Simulation summary

At the LAK level, a 2D slab of BiSb$_3$Te$_6$ (in-plane strain: +3%, biaxial) (remark: doubtful: the k-points may have missed a band edge, or a crossing of bands) shows an ionization potential of 5.17 eV.
At the HSE06@PBE level, orthorhombic Rb$_5$Cl$_3$Br$_2$ in Immm (in the K$_5$Cl$_3$Br$_2$ lattice) shows a calculated band gap of 6.02 eV.
According to LDA, FeAg in R-3m (+1.6% biaxial strain in the (10-10) plane) has a density of states within about 0.2 eV of the Fermi level of 1.002 states/eV per atom, a mean Fermi velocity of 3.636 10⁵ m/s, a spin polarisation near the Fermi level of -68.43 % and a largest spin moment on one atom of 2.754 μB.
At the r2SCAN level, C14 YOs$_2$ (biaxially strained by -1.5% in the (0001) plane) shows a strain normal to the (0001) plane of 1.560 %.
At the GFN1-xTB (tight binding) level, zincblende SiGe (biaxially strained by -1.2% in the (110) plane) shows a lowest optical phonon at the zone centre (negative if imaginary) of 336.6 cm⁻¹.
At the PBEsol level, D022 vanadium trialuminide shows a mean Fermi velocity of 2.132 10⁵ m/s.
At the r2SCAN level, hexagonal tungsten silicide in P6$_4$22 (remark: without LO-TO splitting) shows a highest zone-center phonon of 420 cm-1. As measured, WSi2 (I4/mmm) has a highest zone-centre phonon of 450 cm⁻¹ (film, Raman scattering).
According to PBE+D3(BJ), monoclinic LuGaAl$_2$O$_6$ in C2/m has an electron effective mass of 0.37 m_e.
At the r2SCAN level, delafossite CuRhO$_2$ in R$\bar{3}$m (+1.5% shear, axes [0001] and [1$\bar{1}$00]) (remark: doubtful) shows a hole mass (harmonic mean over directions) of 2.101 m_e.
At the r2SCAN level, tetragonal Si$_3$Sn in P$\bar{4}$m2 (biaxially strained by +1.6% in the (001) plane) shows a lowest optical phonon at the zone centre (negative if imaginary) of 108.9 cm⁻¹.
At the PBEsol level, tetragonal WCo$_2$ in I4/mmm (remark: doubtful) shows a spin polarisation near the Fermi level of -19.29 %.
At the SevenNet-l3i5 (machine-learned potential) level, MnCoNi2 in Pmmm (-2% uniaxial strain along [100]) shows a volume of 11.2 Å³/atom.
At the LDA level, anatase HfO2 in I41/amd shows a density of 8.632 g/cm³. In the lab, HfO2 (phase not stated) shows a density of 10.2 g/cm³.
According to PBEsol, hexagonal EuAgBi in P6$_3$/mmc (biaxially strained by +1% in the (0001) plane) has a magnetic moment of 2.32 μB/atom.
According to SevenNet-l3i5 (machine-learned potential), Ta6AuPd in Pm-3 (remark: without LO-TO splitting) has a highest zone-center phonon of 199 cm-1.
At the PET-OMat-S (machine-learned potential) level, Al2AsP in P3m1 (remark: without LO-TO splitting) shows a highest zone-center phonon of 404 cm-1.
At the PBE+D3(BJ) level, cubic tricadmium diphosphide in Ia$\bar{3}$ (remark: doubtful: it includes the strain energy of another functional's geometry) shows a formation energy of 0.01 eV/atom. In the lab, Cd3P2 (P42/nmc) shows a formation enthalpy of -27.4 kcal/mol (298 K).
At the CHGNet 0.3.0 (machine-learned potential) level, cubic Si$_3$Ge$_5$ in P$\bar{4}$3m (biaxially strained by +0.5% in the (001) plane) shows a lowest optical phonon at the zone centre (negative if imaginary) of -35.08 cm⁻¹.
At the PET-OMat-S (machine-learned potential) level, NaNi2 in Fd-3m shows a volume of 14.1 Å³/atom.
According to HSE06@PBE, InGa2AlO6 in Cm (+1% uniaxial strain along [010]) has a calculated smallest direct gap of 4.031 eV.
At the PBEsol level, trigonal CuZn$_2$O$_3$ in P3m1 shows a density of states within about 0.4 eV of the Fermi level of 0.445 states/eV per atom.
According to PBEsol, double perovskite Rb$_2$AgSbCl$_6$ (biaxially strained by -1.2% in the (111) plane) has a volume of 28.7 Å³/atom.
According to optB86b-vdW, a sheet of WSe2 has an ionization potential of 5.27 eV.
According to LDA, trigonal ScGe$_2$SbTe$_5$ in P3m1 has a calculated band gap of 0.28 eV.
According to PBEsol, Ba2TiSnO6 in P4/mmm has a hole mass (harmonic mean over directions) of 1.043 m_e.
At the PET-OMat-S (machine-learned potential) level, Ge7Si in P3m1 shows a formation energy of 0.01 eV/atom.
At the PBE+D3(BJ) level, rhombohedral In$_3$Al$_4$P$_3$As$_4$ in R3m (pressurized to 1.5 GPa) shows a hole mass (harmonic mean over directions) of 0.272 m_e.
At the PBEsol level, rhombohedral Zn$_3$S$_2$Se in R3 shows a volume of 20.3 Å³/atom.
According to PET-OMat-S (machine-learned potential), monoclinic Ta$_3$Se$_4$ in C2/m has a formation energy of -0.65 eV/atom.
At the rSCAN level, ScAlTa2O8 in P2 shows a volume of 10.8 Å³/atom.
According to PBEsol, trigonal PdFe$_2$ in P$\bar{3}$m1 has a magnetic moment of 1.93 μB/atom.
According to LDA, rhombohedral MgCdSnGeO$_6$ in R3 (+2% uniaxial deformation along [1$\bar{1}$00]) has an electron effective mass of 0.23 m_e.